Within HSE03, a LaBiO2Te(100) slab (I4mm, tetragonal) (8.1 Å thick) is found to have a calculated smallest direct gap of 1.918 eV.

an ilmenite-type ZnSnO3(10-11) slab (17.5 Å thick) was studied in HISS, where its calculated smallest direct gap equals 3.953 eV. As measured, bulk ZnSnO3 (R-3) has an optical gap of 3.7 eV (at an unstated temperature, by optical absorption).

Within HISS+SOC, a Cd5S2SeTe2(010) slab (Cm, monoclinic) (6.5 Å thick) is found to have a calculated smallest direct gap of 2.595 eV.

Within HSE06, a Sc2CS(11-20) slab (P6_3/mmc, hexagonal) (5.1 Å thick) is found to have a calculated smallest direct gap of 1.181 eV.

Within HSE06, a GaAl3N2P2(11-20) slab (P3m1, trigonal) (7.0 Å thick) is found to have a calculated smallest direct gap of 2.325 eV.

Within HSE06, Ga3As2Sb (Cmc2_1, orthorhombic) is found to have a calculated smallest direct gap of 0.749 eV.

a Cs2AgAuTe2(11-20) slab (P-6m2, hexagonal) (9.5 Å thick) was studied in HSE12, where its calculated smallest direct gap equals 2.814 eV.

Within r2SCAN, BaLaNO (R3m) is found to have a calculated smallest direct gap of 1.238 eV.